Formula & Symmetry & Case & Functional & Remark & Result & measured \\
\hline
Ta$_{4}$CoSi & #97 & +0.8% [110] uniaxial strain & PET-OMat-S (machine-learned potential) & - & volume per atom 16.0 Å³ per atom & - \\
In$_{4}$NPAs$_{2}$ & #156 & - & DFT-HSE06 & - & formation energy from the elements -0.06 eV atom⁻¹ & - \\
AgInSn & #46 & - & DFT (LDA) & doubtful: it includes the strain energy of another functional's geometry & energy of mixing ΔE$_{mix}$ (reference states: AgIn$_{2}$ and AgSn$_{2}$, both in space group I4/mcm) -4.462 meV atom⁻¹ & - \\
CaFe$_{2}$Si$_{2}$ & #139 & +2% [100] uniaxial strain & PBEsol+SOC & - & density of states within about 0.2 eV of the Fermi energy 0.877 states/eV per atom; largest atomic spin magnetic moment 1.471 μ_B; largest magnitude of the atomic orbital moment μ$_{L}$ 0.043 μ_B & - \\
SnAs$_{2}$Se$_{2}$Te$_{2}$ & #160 & keeping the SnSb$_{2}$Se$_{2}$Te$_{2}$ lattice & rVV10 & - & lowest optical-branch frequency at the BZ center (negative for an imaginary mode) -86.53 1/cm & - \\
KN$_{3}$ & #166 & - & DFT (LDA) & - & volume per atom 18.3 Å³ per atom & KN3 (I4/mcm): volume = 16.62 Å³/atom (diffraction) \\
ordered Hf$_{3}$Te$_{0.5}$Se$_{1.5}$ & #38 & keeping the Ti$_{6}$TeSe$_{3}$ lattice & DFT (LDA) & - & density of states within about 0.2 eV of the Fermi energy 0.405 states/eV per atom & - \\
Ba$_{2}$InO$_{3}$Br & #129 & - & DFT-r2SCAN & - & low-frequency dielectric constant 19.7 & - \\
Zr$_{3}$InB & #221 & - & PET-MAD-S 1.6 (machine-learned potential) & - & volume per atom 20.3 Å³ per atom & - \\
Ta$_{3}$Ag$_{2}$Au & #12 & - & PET-OMat-S (machine-learned potential) & - & bulk elastic modulus 167 GPa & - \\
ordered Zn$_{0.5}$Hg$_{0.5}$C$_{2}$N$_{2}$Se$_{1.5}$S$_{0.5}$ & #1 & - & MACE-MPA-0 (machine-learned potential) & doubtful: it relaxed to a cell whose proportions differ from the given one's by over 8% & formation energy from the elements 0.10 eV atom⁻¹ & - \\
ordered Ta$_{0.5}$Nb$_{0.5}$AsP & #2 & - & DFT-r2SCAN & - & volume per atom 17.2 Å³ per atom & - \\